Calculated properties

With rVV10, we obtain for SbS2 [C2/m] a formation energy of -0.35 eV per atom.
Calculations on Sc3FeC4 [Immm] with PET-OMat-S (machine-learned potential) yield a volume of 11.2 Å³ per atom. Experiment gives it a volume of 11.16 Å³/atom (293 K, diffraction).
With PET-OMat-S (machine-learned potential), we obtain for ordered Fe3Al0.25Ga0.75 [Imm2] a transverse speed of sound in a polycrystal of 2.622 km/s and an elastic Debye temperature of 379.3 K.
Calculations on the (11-20) surface of Ru2PtNiAl4 [R-3m] (4.2 Å film) with HSE03 (remark: doubtful: it includes the strain energy of another functional's geometry) yield a surface energy of 2.18 J/m².
Calculations on substitutional vanadium on the Sn site in stannite-type Cu2HgSnTe4 (1/4 substitution) with DFT-PBEsol (remark: doubtful) yield a substitution energy of 0.70 eV.
With vdW-DF2, we obtain for Cu2MnSiS4 [I-42m] a calculated widest gap near the Fermi level of 0.428 eV and a calculated gap between filled and empty levels of 0.428 eV.
Calculations on substitutional Sb on the Te site (Sb_Te) (site 3 of 5) in a sheet of In2Ga4Te5Se (1/15 substitution) with r2SCAN+D4 (remark: doubtful) yield a net spin moment of the cell of 0.500 μB and a largest spin moment on one atom of 0.137 μB.
Calculations on Ag substituting for Ni (site 1 of 4) in FeNi7 [P-6m2] (14.3% Ag) with DFT-PBEsol yield a density of states within about 0.4 eV of the Fermi level of 1.370 states/eV per atom, a spin polarisation near the Fermi level of -64.25 %, a net spin moment of the cell of 6.249 μB and a largest spin moment on one atom of 2.510 μB.
With BEEF-vdW, we obtain for substitutional Sb on the Sn site (Sb_Sn) in HgSnAs2 [I-42d] (1/8 substitution) a calculated gap between filled and empty levels of 0.000 eV.
Calculations on a (110) film of HoPO4 (about 10 Å thick, with Se for the outermost O) with DFT-PBEsol (remark: doubtful) yield a density of states within about 0.2 eV of the Fermi level of 0.671 states/eV per atom.
With DFT (LDA), we obtain for MgCd3S2Te2 [Cm] a volume of 28.0 Å³ per atom.
Calculations on a (001)-cut slab of VFe2Pt2 (~8 Å slab cut parallel to {110} of the tetragonal parent structure, with Pd occupying the outermost Pt sites) with PBEsol+DMFT yield a largest lasting moment of a d shell in the paramagnet of 2.374 μB and a largest instantaneous moment of a d shell of 2.665 μB.
Calculations on S substituting for N (site 1 of 3) in YScN2 [C2] (1 in 24) with PET-MAD-S 1.6 (machine-learned potential) yield a substitution energy of -0.08 eV.
With optPBE-vdW, we obtain for a free-standing 2D crystal of NbF4 [I4/mmm] (3 monolayers) a work function of 5.53 eV.
Calculations on substitutional In on the Pt site (In_Pt) in Ba4PtO6 [R-3c] (1/4 substitution) with r2SCANh (remark: doubtful: the moment doesn't fit the electron count, so bands are partly filled on this k-mesh) yield a calculated widest gap near the Fermi level of 2.951 eV, a calculated gap between filled and empty levels of 0.000 eV, a net spin moment of the cell of 0.750 μB and a largest spin moment on one atom of 0.118 μB.
With r2SCAN+D4, we obtain for a free-standing 2D crystal of InSbSe3 (remark: doubtful) an electron affinity of 4.46 eV.
With r2SCAN+rVV10, we obtain for the NiCu4Al5 (101) surface [P4/mmm] (11.6 Å thick) a work function of 4.55 eV.
Calculations on ordered Ge0.5Si0.5O2 [P-421m] with r2SCAN+D3(BJ) yield a calculated band gap of 3.90 eV.
Calculations on Sb substituting for Pb (site 1 of 4) in Pb7Se2Te5 [P-1] (1 in 14) with PET-OMat-S (machine-learned potential) yield a substitution energy of 1.01 eV.
Calculations on Sc3NiC4 [Immm] with r2SCAN+rVV10+SOC yield a density of states within about 0.4 eV of the Fermi level of 0.276 states/eV per atom.
Calculations on the In3PAs2 (100) surface [Imm2] (4.3 Å thick) with DFT-HSE06 yield a calculated smallest direct gap of 2.385 eV. Measurements on bulk In3PAs2 (alloy, F-43m) find a band gap of 0.7 eV (0 K, transmission edge and photoluminescence).
With DFT-r2SCAN, we obtain for CmCd3O4 [Pm-3m] (remark: doubtful) a calculated band gap of 0.00 eV.
Calculations on substitutional Ga on the Zn site (Ga_Zn) in Pd2AgZn [P4/mmm] (12.5% Ga-doped) with DFT-r2SCAN yield a lattice constant a of 2.954 Å, a lattice constant c of 6.875 Å, a mean distance from the doped site to its 8 nearest neighbours of 2.570 Å and a change in volume per atom of 0.136 %.
Calculations on the Hf2NbCN2 (110) surface [I4mm] (4.5 Å thick) with r2SCAN+D3(BJ)-ATM+SOC yield a density of states within about 0.2 eV of the Fermi level of 0.488 states/eV per atom.